We ran rev-vdW-DF2 on HfTiSe4 in C2/m and found that its cell volume per atom is 23 Å3/atom.

We ran SevenNet-l3i5 (machine-learned potential) on Nb12InAl3 in Pmmm (uniaxial strain ε = +0.75% along [010]) and found that its strain energy is 0.489 meV per atom and its uniaxial tensile stress (negative in compression) is 1.159 GPa.

When LaCoNiGa5 in C2 is calculated with DFT (PBEsol), the cell volume per atom is 16 Å3/atom.

We ran r2SCAN meta-GGA on In3GaTeS3 in Pm (under biaxial strain of +0.5% in the (001) plane) and found that its cell volume per atom is 26 Å3/atom.

We ran PET-MAD-S 1.6 (machine-learned potential) on RaCd2P2 in P-3m1 and found that its ΔE_f is -0.6 eV/atom.

When HfFe2Al in P4/mmm (P4/mmm ordering, 33% unlike pairs) is calculated with TM (remark: doubtful), the spin polarization around the Fermi energy is -23.00 %.

We ran GLLB-SC on Pb2Zn2S3Te in Amm2 and found that its reciprocal of the direction-averaged inverse hole effective mass is 0.634 m_e.

We ran r2SCAN meta-GGA on PbCa2CuSi2O8 in P-3m1 (with the lattice vectors of BaCa2CuSi2O8) and found that its average DOS within approximately ±0.4 eV of the Fermi level is 0.183 states/eV per atom, its spin polarization around the Fermi energy is -100 % and its highest spin magnetic moment among all atomic sites is 0.732 μB.

When LuMg2La in Fm-3m is calculated with HSE12, the calculated VBM–CBM gap is 0.0 eV.

We ran TASK on Mg2GdAu in I4/mmm and found that its total magnetic moment per atom is 0.0 μ_B/atom.

We ran TM on Pt2CuZn in Fm-3m and found that its ΔE_f is -0.4 eV/atom.

We ran HSE06+BSE on HI in Pnma and found that its binding energy E_bind of the lowest momentum-direct exciton is 1.455 eV, its E_opt (first bright exciton) is 3.727 eV and its BSE refractive index at 589 nm is 1.965.

We ran mTASK on ZnHfO3 in R-3 (with the lattice vectors of ZnTiO3) and found that its calculated smallest valence-to-conduction band gap at the same k-point is 5.869 eV.

When NiPd3Au3Al in C222 is calculated with r2SCAN meta-GGA, the crystal density is 13.62 g/cm^3, the average nearest-neighbor distance is 2.660 Å, the cell parameter a is 5.760 Å, the b-axis lattice constant is 14.67 Å and the c is 5.747 Å.

We ran r2SCAN meta-GGA on CoPd3In2 in Cm (with the lattice vectors of CoCu3In2) and found that its total magnetic moment per atom is 0.3 μ_B/atom.

When C12H12N2Te2 in P-1 (uniaxial strain ε = +1.5% along [001]) is calculated with rVV10, the cell volume per atom is 11 Å3/atom. When unstrained C12H12N2Te2 (P-1) is measured, the volume is 11.63 Å³/atom (93 K, diffraction).